formula	space group	system	theory	remark	result	experimental value
Fe2Ni3Al5(010) slab	#12	7.9 Å thick layer	GGA-PBEsol	doubtful	mean density of states in a window of roughly ±0.2 eV centred on E_F 0.803 states/eV per atom	-
ThCd2	-	(11-20) film, about 8 Å thick, with Y for the outermost Th	GGA-PBEsol	doubtful	mean density of states in a window of roughly ±0.2 eV centred on E_F 1.001 states/eV per atom	-
NiFe	#51	-	GGA-PBEsol	-	mean density of states in a window of roughly ±0.2 eV centred on E_F 0.882 states/eV per atom; average electron speed at the Fermi level 2.987 10⁵ m/s; near-E_F spin polarization -49.54 %; highest spin moment of any atom 2.522 Bohr magnetons	NiFe (alloy, Fm-3m): ordered moment 2.6 μB (for Fe, neutron diffuse scattering)
ZrTi2C	P63/mmc	(11-20) surface, 7.6 Å film	PW91	-	mean density of states in a window of roughly ±0.2 eV centred on E_F 0.938 states/eV per atom	-
Ni2CuZn(110) slab	#225	8.1 Å thick layer	GGA-PBE	doubtful	mean density of states in a window of roughly ±0.2 eV centred on E_F 0.597 states/eV per atom	-
CoNiGe2	Pmc21	(010) surface, 11.9 Å film	GGA-PBEsol	-	mean density of states in a window of roughly ±0.2 eV centred on E_F 0.401 states/eV per atom	-
ordered Hf0.5Zr0.5N(10-10) slab	#166	3.7 Å thick layer	r2SCAN meta-GGA	-	mean density of states in a window of roughly ±0.2 eV centred on E_F 0.425 states/eV per atom	-
ordered Mo0.5W0.5N(11-20) slab	#187	8.5 Å thick layer	GGA-PBEsol	-	mean density of states in a window of roughly ±0.2 eV centred on E_F 0.517 states/eV per atom	-
C49 HfGe2(001) slab	-	3.8 Å thick layer	r2SCAN meta-GGA	-	mean density of states in a window of roughly ±0.2 eV centred on E_F 0.596 states/eV per atom	-
Ba2PdO3	-	slab model of the (100) surface, thickness ≈ 10 Å, Pb substituted for the outermost Ba	GGA-PBEsol	-	mean density of states in a window of roughly ±0.2 eV centred on E_F 0.277 states/eV per atom	-
ordered CrP0.5As0.5	#31	-	GGA-PBE	-	mean density of states in a window of roughly ±0.2 eV centred on E_F 0.922 states/eV per atom	-
BaSi(100) slab	#63	9.9 Å thick layer	r2SCAN+D3(BJ)	-	mean density of states in a window of roughly ±0.2 eV centred on E_F 0.691 states/eV per atom	-
Ge5C	I-4m2	-	GGA-PBE	-	mean density of states in a window of roughly ±0.2 eV centred on E_F 0.111 states/eV per atom	-
ThSi2-type BaGe2	I41/amd	(110) surface, 8.4 Å film	GGA-PBEsol	-	mean density of states in a window of roughly ±0.2 eV centred on E_F 0.428 states/eV per atom	-
IrCu5(100) slab	#12	12.5 Å thick layer	GGA-PBE	-	mean density of states in a window of roughly ±0.2 eV centred on E_F 0.543 states/eV per atom	-
TiW(010) slab	#65	11.3 Å thick layer	WC	-	mean density of states in a window of roughly ±0.2 eV centred on E_F 1.378 states/eV per atom	-
TiCu	-	(001) film, about 12 Å thick	PW91	-	mean density of states in a window of roughly ±0.2 eV centred on E_F 1.150 states/eV per atom	-
Ru2PtNi2Al5(110) slab	#123	6.4 Å thick layer	r2SCAN meta-GGA	-	mean density of states in a window of roughly ±0.2 eV centred on E_F 0.413 states/eV per atom	-
Zr6CN5(100) slab	#12	14.7 Å thick layer	GGA-PBE	doubtful: the k-mesh, or the interpolation on it, may be too coarse	mean density of states in a window of roughly ±0.2 eV centred on E_F 0.393 states/eV per atom	-
TiCrP(10-10) slab	#189	16.6 Å thick layer	DFT-LDA	doubtful	mean density of states in a window of roughly ±0.2 eV centred on E_F 0.714 states/eV per atom	-
NiAs-type PtSb	P63/mmc	(10-10) surface, 14.6 Å film	GGA-PBE	doubtful	mean density of states in a window of roughly ±0.2 eV centred on E_F 0.479 states/eV per atom	-
PdTe	-	slab model of the (11-20) surface, thickness ≈ 10 Å, Ca substituted for the outermost Pd	GGA-PBEsol	-	mean density of states in a window of roughly ±0.2 eV centred on E_F 0.533 states/eV per atom	-
orthorhombic PdGe(100) slab	-	8.6 Å thick layer	optB88-vdW	-	mean density of states in a window of roughly ±0.2 eV centred on E_F 0.390 states/eV per atom	-
Ga-I(010) slab	-	3.9 Å thick layer	GGA-PBE	doubtful	mean density of states in a window of roughly ±0.2 eV centred on E_F 0.369 states/eV per atom	-
VWN2(100) slab	#44	8.4 Å thick layer	r2SCAN+SOC	-	mean density of states in a window of roughly ±0.2 eV centred on E_F 0.373 states/eV per atom	-
orthorhombic PtSi(010) slab	#62	7.2 Å thick layer	GGA-PBEsol	-	mean density of states in a window of roughly ±0.2 eV centred on E_F 0.363 states/eV per atom	-
FeCo2	#164	-	GGA-PBEsol	-	mean density of states in a window of roughly ±0.2 eV centred on E_F 1.085 states/eV per atom; average electron speed at the Fermi level 2.895 10⁵ m/s; near-E_F spin polarization -50.30 %; highest spin moment of any atom 2.328 Bohr magnetons	-
Ti4VN5(001) slab	#71	7.4 Å thick layer	GGA-PBEsol	-	mean density of states in a window of roughly ±0.2 eV centred on E_F 0.715 states/eV per atom	-
B1 ScP(110) slab	-	7.4 Å thick layer	DFT-LDA	-	mean density of states in a window of roughly ±0.2 eV centred on E_F 0.228 states/eV per atom	-
C49 TiSi2	Cmcm	(001) surface, 10.6 Å film	DFT-LDA	-	mean density of states in a window of roughly ±0.2 eV centred on E_F 0.327 states/eV per atom	-
K2RhF6(10-10) slab	#164	14.8 Å thick layer	GGA-PBEsol	-	mean density of states in a window of roughly ±0.2 eV centred on E_F 0.804 states/eV per atom; near-E_F spin polarization -97.87 %; highest spin moment of any atom 0.535 Bohr magnetons	-
NbHfSe2Te2	#10	nanosheet, 2 monolayers	GGA-PBEsol	-	mean density of states in a window of roughly ±0.2 eV centred on E_F 0.555 states/eV per atom	-